DFT results

| Compound | Symmetry | System | Method | Atomic volume [Å³ per atom] | lab value |
|---|---|---|---|---|---|
| V₂Pd | P4/nmm | at 2 GPa | HSE06 | 13.5 | - |
| CsAuC2 | P42/mmc | - | r²SCAN-L | 29.5 | - |
| BaTiS₃ | C2/m | - | PBEsol | 22.0 | BaTiS3 (P63/mmc): volume 22.92 Å³/atom (diffraction) |
| Sc₆Al₂O | Fm-3m | - | rev-vdW-DF2 | 18.9 | - |
| BaTi₂Ir₂ | I4/mmm | - | HSE06 | 21.1 | - |
| SrZn2F6 | P-31m | +2% uniaxial strain along [1-100] | PET-MAD-S 1.6 (machine-learned potential) | 14.2 | - |
| FrKI₂ | R-3m | -3% biaxial strain in the (0001) plane | vdW-DF-cx | 49.9 | - |
| Lu₂Si₂O₇ | C2/m | - | SCAN+rVV10 | 12.4 | volume 12.51 Å³/atom (293 K, diffraction) |
| Ca5Se4Te | I4/m | -2% biaxial strain in the (001) plane | r²SCAN+D3(BJ)-ATM | 26.1 | - |
| WP₂ | C2/m | -3% biaxial strain in the (100) plane | rMS-RPBEl | 14.0 | unstrained WP2 (C2/m): volume 14.60 Å³/atom (diffraction) |
| Si₆C₃Sn₂Ge | Fmm2 | - | LDA | 17.2 | - |
| NiPt₃Co₄ | C222 | - | PET-OMat-S (machine-learned potential) | 12.8 | - |